First-principles data

InSb-IV (space group Cmcm), Bi substituting for In (site 2 of 2), 1 in 12 | PBEsol (remark: doubtful: the cells may differ in a second way, such as a distortion that only some of them made, so their differences needn't come from the stated change) | mean distance from the doped site to its 8 nearest neighbours 3.342 Å
CsFe2S3 (space group #12), neutral missing sulfur atom (VS) (6-fold site), 24-atom supercell, elemental reference states | r2SCAN (remark: doubtful: it includes the strain energy of another functional's geometry) | formation energy 2.4 eV
Zr2Pt3NiSi4 (space group #115), neutral missing platinum atom (VPt) (5-fold site), 40-atom supercell, elemental reference states | LDA (remark: doubtful: it includes the strain energy of another functional's geometry) | formation energy 3.6 eV
MgC2 (space group #12) | HSE06 | calculated band gap 3.6 eV
IrSiTe (space group #14) | WC | calculated band gap 0.9 eV
Ca5Au2 (space group C2/c), (001) surface, 3.8 Å film | PBEsol | density of states within about 0.2 eV of the Fermi level 0.543 states/eV per atom
Hf3TiTe8 (space group R-3m), sheet, 2 layers | rev-vdW-DF2 | cleavage energy 0.3 J/m²
Ca2AgIn, (100) slab, ≈10-Å-thick layer, film plane {110} in the underlying cubic frame, outermost Ca exchanged for Sr | vdW-DF2 | calculated band gap 0.0 eV
CaCu2O3 (space group #59), copper-site scandium (ScCu), x_Sc = 25% | PBEsol (remark: doubtful) | density of states within about 0.4 eV of the Fermi level 0.252 states/eV per atom
TiCoGeSi (100) surface (space group #31), film 5.7 angstroms in thickness | PBEsol+DMFT | largest lasting moment of a d shell in the paramagnet 0.274 μB | largest instantaneous moment of a d shell 1.653 μB | mass enhancement of the quasiparticles 1.334
Ca2In8Sn (space group #65), indium-site lead (PbIn) (site 3 of 3), 1 of 24 replaced | r2SCAN | substitution energy 0.1 eV
ZrCo4Ge6 (space group #121) | r2SCAN | density of states within about 0.4 eV of the Fermi level 0.521 states/eV per atom
BaAg2Sn2 (space group I4/mmm), Ca substituting for Ba, 1 in 5 | PET-MAD-S 1.6 (machine-learned potential) | substitution energy 0.8 eV
RbLiPdF6 (space group #149) | PET-MAD-S 1.6 (machine-learned potential) | shear modulus (Hill average) 13.56 GPa | Young's modulus (Hill average) 35.17 GPa | elastic constant C11 46.83 GPa | elastic constant C12 18.41 GPa | elastic constant C13 19.07 GPa | elastic constant C33 52.70 GPa
Ga2Al3AsSb4 (space group #8) | r2SCAN+D3(BJ)-ATM (remark: doubtful) | electron effective mass 0.17 electron masses
RbNaMgO2, (001) film, about 9 Å thick (on the ordered crystal's own axes), with K for the outermost Rb | LDA | electron affinity 2.3 eV
InGa2AlO6 (space group #148) | HSE06 | calculated band gap 4.4 eV
Sn7Ge9 (space group #156) | HSE06 | calculated gap between filled and empty levels 0.042 eV
α-quartz GeO2 (space group #152) | r2SCAN | volume 14 Å³ per atom; vs measured: volume = 13.54 Å³/atom (298 K, diffraction)
Mg2Cd4Te3Se3 (space group #1) | PBEsol | volume 31 Å³ per atom
Sc8C3N (space group #166), neutral hydrogen in an interstitial position (H_i), 48-atom supercell, elemental reference states | GAM (remark: doubtful: it includes the strain energy of another functional's geometry) | formation energy -0.5 eV
Hf3ZrC2 (space group #166) | HSE06 | density of states within about 0.4 eV of the Fermi level 0.445 states/eV per atom
SrZn3Ga (space group #107), neutral oxygen in an interstitial position (O_i), 25-atom supercell, elemental reference states | r2SCAN | formation energy -3.1 eV
MgLaRu (space group #157), neutral hydrogen in an interstitial position (H_i), 27-atom simulation cell | r2SCAN+D3(BJ)-ATM | density of states within about 0.4 eV of the Fermi level 0.497 states/eV per atom